{"compound": "tetragonal ZnAu₂MgBa", "space_group": "I-4m2, #119", "method": "LDA", "E_f [eV atom⁻¹]": -0.51}
{"compound": "cubic RbKSe", "space_group": "F-43m, #216", "method": "r2SCAN", "E_f [eV atom⁻¹]": -1.27}
{"compound": "rhombohedral ThOHCl", "space_group": "R-3m, #166", "method": "LDA (VWN)", "theoretical band gap [eV]": 3.54}
{"compound": "rhombohedral BiInRb₂I₆", "space_group": "R-3, #148", "system": "on the lattice of Cs2InBiI6", "method": "r2SCAN", "static k value": 22.1}
{"compound": "monoclinic ZnHg₂MgSeTe₃", "space_group": "Cm, #8", "method": "HISS", "electron effective mass m* [mₑ]": 0.10}
{"compound": "orthorhombic InCuSSe", "space_group": "I2₁2₁2₁, #24", "system": "-0.75% uniaxial strain along [001]", "method": "HSE06", "theoretical Eg^dir [eV]": 1.055, "strain energy per atom [meV atom⁻¹]": 0.175, "uniaxial normal stress (compression negative) [GPa]": -0.330, "measured": "unstrained InCuSSe (I-42d): band gap 1.25 eV (powder, diffuse reflectance)"}
{"compound": "orthorhombic Al₂Zn₄Ba₂SiGe", "space_group": "Amm2, #38", "system": "-0.75% uniaxial strain along [001]", "method": "r2SCAN+SOC", "density of states N(E) averaged over approximately EF ± 0.2 eV [states/eV per atom]": 0.358, "strain energy per atom [meV atom⁻¹]": 0.205, "uniaxial normal stress (compression negative) [GPa]": -0.504}
{"compound": "monoclinic Cu₃Sc₂YO₆", "space_group": "C2/m, #12", "method": "MACE-MPA-0 (machine-learned potential)", "volume per atom [Å³/atom]": 14.0}
{"compound": "trigonal Be₅MgS₂Te₄", "space_group": "P3m1, #156", "system": "+3% uniaxial strain along [0001]", "method": "CHGNet 0.3.0+D3(BJ) (machine-learned potential)", "lowest optical-branch frequency at the BZ center (negative for an imaginary mode) [cm-1]": 30.23}
{"compound": "BaIrNiGa", "space_group": "R3m", "method": "r2SCAN", "remark": "doubtful", "phonon contribution to the basal-plane electrical resistivity at room temperature [uOhm cm]": 63.23, "phonon-limited resistivity along the c axis at room temperature [uOhm cm]": 405.1, "electron-phonon coupling constant λ": 0.355, "electronic mean free path ℓ at room temperature [nm]": 3.744}
{"compound": "rhombohedral Zn₃Mg₂S₅", "space_group": "R3m, #160", "method": "M08-SO", "theoretical band gap [eV]": 5.37}
{"compound": "tetragonal Ga₂ZnPdY", "space_group": "I-4m2, #119", "method": "r2SCAN", "density of states N(E) averaged over approximately EF ± 0.2 eV [states/eV per atom]": 0.493, "Drude plasma energy ħω_p averaged over directions [eV]": 5.743, "Drude ħω_p (ab-plane component) [eV]": 5.501, "intraband plasma energy for polarisation parallel to the c axis [eV]": 6.199, "⟨ρλ⟩ (orientational average) [10⁻¹⁶ Ω m²]": 11.20, "basal-plane ρλ [10⁻¹⁶ Ω m²]": 12.04}
{"compound": "rhombohedral AlCo₂Fe₂", "space_group": "R-3m, #166", "method": "PBEsol", "polycrystalline transverse sound velocity [km/s]": 3.650, "Debye temperature from elastic constants [K]": 541.9}
{"compound": "Ga4P3As", "space_group": "P3m1", "method": "r2SCAN", "a-axis length [Å]": 3.880, "c-axis length [Å]": 12.80, "calculated density [g/cm^3]": 4.447, "mean nearest-neighbor separation [Å]": 2.375}
{"compound": "trigonal Mn₂ZrO₆", "space_group": "P-31m, #162", "system": "at 10 GPa", "method": "LDA", "remark": "not the ground state", "net magnetization [μ_B/atom]": 0.67}
{"compound": "monoclinic TiIn₂Cl₆", "space_group": "C2/m, #12", "method": "r2SCAN", "theoretical band gap [eV]": 1.31}
{"compound": "monoclinic In₂Lu₂Se₅S", "space_group": "Cm, #8", "method": "rVV10", "volume per atom [Å³/atom]": 28.2}
{"compound": "hexagonal SnTi", "space_group": "P6/mmm, #191", "method": "PBEsol+SOC", "density of states N(E) averaged over approximately EF ± 0.2 eV [states/eV per atom]": 1.110, "highest spin magnetic moment among all atomic sites [Bohr magnetons]": 0.131, "max. abs. orbital moment on a single atom [Bohr magnetons]": 0.003}
{"compound": "hexagonal Mo₂Se₃Te", "space_group": "P-6m2, #187", "method": "GW (G0W0@HSE06)", "theoretical band gap [eV]": 1.06, "measured": "Mo2Se3Te (alloy, P63/mmc): optical gap 1.42 eV (1 layer, photoluminescence peak)"}
{"compound": "Rb2P5N", "space_group": "Fmmm", "method": "r2SCAN", "volume per atom [Å³/atom]": 32.1}
{"compound": "rhombohedral Ga₄C₃", "space_group": "R-3m, #166", "system": "-0.8% biaxial strain in the (0001) plane", "method": "r2SCAN", "lowest optical-branch frequency at the BZ center (negative for an imaginary mode) [cm-1]": 101.1}
{"compound": "tetragonal Al₄InN₅", "space_group": "I-4, #82", "method": "r2SCAN", "electron effective mass m* [mₑ]": 0.29}
{"compound": "InGaAl2N4", "space_group": "P-42m", "system": "+1.6% biaxial strain in the (110) plane", "method": "PBEsol", "theoretical band gap [eV]": 1.65}
{"compound": "monoclinic Sn₂SiGeSe₆", "space_group": "P2₁, #4", "method": "HSE06", "remark": "doubtful: it includes the strain energy of another functional's geometry", "alloy formation enthalpy from the P21/c parent compounds SnGeSe₃ and SnSiSe₃ [meV atom⁻¹]": 0.908}